NaMnS2 (space group I-42d) was studied in hybrid DFT (HSE06), where its computed smallest direct band-gap energy E_g,dir equals 1.30 eV.
Na2ZnS2 (space group I-42d) was studied in hybrid DFT (HSE06), where its computed smallest direct band-gap energy E_g,dir equals 3.51 eV.
Within hybrid DFT (HSE06), Sr2Sc2S5 (space group Cmcm) is found to have a computed smallest direct band-gap energy E_g,dir of 2.47 eV.
Within DFT (r2SCAN), Ca2C3 (space group I4/mmm) is found to have a computed smallest direct band-gap energy E_g,dir of 1.04 eV.
NbVCl6 (space group R-3) was studied in r2SCAN+U, where its computed smallest direct band-gap energy E_g,dir equals 0.51 eV.
Within DFT (r2SCAN), layered perovskite Rb2NiF4 is found to have a computed smallest direct band-gap energy E_g,dir of 3.31 eV.
Within hybrid DFT (HSE06), Tl2AuNbO4 (space group P4/mmm) is found to have a computed smallest direct band-gap energy E_g,dir of 1.55 eV.
Fe2CrVO6 (space group R3) was studied in DFT (r2SCAN), where its computed smallest direct band-gap energy E_g,dir equals 0.24 eV.
Within HSEsol, CsAu3Se2 (space group P-3m1) is found to have a computed smallest direct band-gap energy E_g,dir of 2.78 eV, a mass density of 7.95 g/cc and a formation energy with respect to competing phases of -38 meV/atom.
Within hybrid DFT (HSE06), LiBF4 (space group Cmcm) is found to have a computed smallest direct band-gap energy E_g,dir of 11.40 eV.
Within r2SCANh, BaCuTeF (space group P4/nmm) is found to have a computed smallest direct band-gap energy E_g,dir of 1.89 eV, a mass density of 6.27 g/cc and a formation energy with respect to competing phases of -30 meV/atom. Measurements on it find a band gap of 2.3 eV.
LiNdS2 (space group Pm) was studied in hybrid DFT (HSE06) (remark: 4f levels left out), where its computed smallest direct band-gap energy E_g,dir equals 0.90 eV.
Within hybrid DFT (HSE06), Rb2MnF5 (space group P4/mmm) is found to have a computed smallest direct band-gap energy E_g,dir of 4.10 eV.
EuGeSbO6 (space group P312) was studied in DFT (r2SCAN), where its computed smallest direct band-gap energy E_g,dir equals 0.65 eV.
tetradymite-type Bi2TeSe2 was studied in r2SCAN+rVV10, where its computed smallest direct band-gap energy E_g,dir equals 0.99 eV. Experiment gives Bi2TeSe2 (alloy, R-3m) a band gap of 0.25 eV (ARPES at 10-80 K).
Within DFT (r2SCAN), RbIn2SbO6 (space group P1) is found to have a computed smallest direct band-gap energy E_g,dir of 3.10 eV.
Ca2HfZrO6 (space group P2_1/c) was studied in hybrid DFT (HSE06), where its computed smallest direct band-gap energy E_g,dir equals 5.78 eV.
Within DFT (r2SCAN), Ca2IrH5 (space group I4mm) is found to have a computed smallest direct band-gap energy E_g,dir of 1.04 eV.
Within hybrid DFT (HSE06), MgGaSe2Br (space group P6_3mc) is found to have a computed smallest direct band-gap energy E_g,dir of 1.98 eV.
Within hybrid DFT (HSE06), K3LiAg2As2 (space group C2/m) is found to have a computed smallest direct band-gap energy E_g,dir of 1.77 eV, a mass density of 3.60 g/cc and a formation energy with respect to competing phases of 17 meV/atom.
Within hybrid DFT (HSE06), Mg5BeSb2N2 (space group P4/mmm) is found to have a computed smallest direct band-gap energy E_g,dir of 0.67 eV.
Within hybrid DFT (HSE06), CaAlSiN3 (space group Cc) is found to have a computed smallest direct band-gap energy E_g,dir of 4.76 eV. In experiments on CaAlSiN3 (alloy, Cmc21), the band gap is 5.0 eV.
La3Os2O10 (space group C2/m) was studied in DFT (r2SCAN), where its computed smallest direct band-gap energy E_g,dir equals 0.30 eV.
TlPbI3 (space group Cmcm) was studied in HSEsol, where its computed smallest direct band-gap energy E_g,dir equals 2.70 eV, its mass density equals 6.55 g/cc and its formation energy with respect to competing phases equals -1 meV/atom. Measurements on it find a band gap of 2.25 eV (single crystal) and a density of 6.6 g/cm³ (measured density).
Within HSEsol, CsCuMoSe4 (space group I-4) is found to have a computed smallest direct band-gap energy E_g,dir of 2.05 eV, a mass density of 5.09 g/cc and a formation energy with respect to competing phases of 59 meV/atom.
BaCu2S2 (space group I4/mmm) was studied in hybrid DFT (HSE06), where its computed smallest direct band-gap energy E_g,dir equals 1.45 eV. In experiments on BaCu2S2 (α, Pnma), the band gap is 2.3 eV.
Within hybrid DFT (HSE06), CoSbS (space group P2_13) is found to have a computed smallest direct band-gap energy E_g,dir of 1.58 eV. Experimentally, CoSbS (Pbca) has an optical gap of 0.62 eV (roughly, below 200 K, by extrapolating the optical absorption edge, on a single crystal).
HfP2O6F2 (space group P-3m1) was studied in hybrid DFT (HSE06), where its computed smallest direct band-gap energy E_g,dir equals 6.73 eV.
Within hybrid DFT (HSE06), CsYCd2Te4 (space group P3m1) is found to have a computed smallest direct band-gap energy E_g,dir of 2.03 eV.
RbHg2F3 (space group P4/mmm) was studied in hybrid DFT (HSE06), where its computed smallest direct band-gap energy E_g,dir equals 2.90 eV, its mass density equals 6.74 g/cc and its formation energy with respect to competing phases equals 143 meV/atom.
Within r2SCAN+U, AgCoCrF6 (space group Pc) is found to have a computed smallest direct band-gap energy E_g,dir of 2.71 eV.
RbCu2Br3 (space group Cmcm) was studied in hybrid DFT (HSE06), where its computed smallest direct band-gap energy E_g,dir equals 3.41 eV.